Calculated properties

Within LDA, Sc2PdAg in P4/mmm (remark: doubtful: it includes the strain energy of another functional's geometry) is found to have an E_form of -0.59 eV per atom.
Zn3Cu2PdSc2Hf in Amm2 was studied in PBEsol, where its E_form equals -0.40 eV per atom.
Within MACE-MPA-0 (machine-learned potential), Li3Na2SbO5 in Cm is found to have an E_form of -1.81 eV per atom.
Within r2SCAN, Ag2GeS2Se in Cmc21 is found to have an E_form of -0.29 eV per atom.
Experiment gives GaP (F-43m) a formation enthalpy of -100 kJ/mol (298 K, thermochemical tables). gallium phosphide in R-3m was studied in PET-MAD-S 1.6 (machine-learned potential), where its E_form equals -0.39 eV per atom.
AuBaSbTe3 in P21/m was studied in PBEsol, where its E_form equals -0.63 eV per atom.
A two-dimensional crystal of Sn2NbHfS8 in Pm (1 layer thick) was studied in rVV10, where its E_form equals -0.82 eV per atom.
Within HSE06, Zr6NO2 in Pnnm (remark: doubtful: it includes the strain energy of another functional's geometry) is found to have an E_form of -1.70 eV per atom.
Within r2SCAN, Bi3RuMnP in Pm (remark: not the ground state) is found to have an E_form of 0.03 eV per atom.
A sheet of HfZrS2Te2 in C2/m (1 layer) was studied in optB88-vdW (remark: doubtful: it includes the strain energy of another functional's geometry), where its E_form equals -1.26 eV per atom.
SrCu3Ge2 in C2/m was studied in r2SCAN+D3(BJ)-ATM (remark: doubtful: it includes the strain energy of another functional's geometry), where its E_form equals -0.29 eV per atom.
Within r2SCAN, Rb2K2AuBr2Cl in P2/m is found to have an E_form of -1.65 eV per atom.
Rh2V3Ta3 in R32 was studied in optB88-vdW (remark: doubtful: it includes the strain energy of another functional's geometry), where its E_form equals -0.30 eV per atom.
ordered In3Se0.75S0.25 in R-3m was studied in HSE06, where its E_form equals -0.21 eV per atom.
Within PBEsol, Ni7Ti6 in R-3m is found to have an E_form of -0.40 eV per atom.
Within PBEsol, AuCsTeSe2 in C2/c is found to have an E_form of -0.46 eV per atom.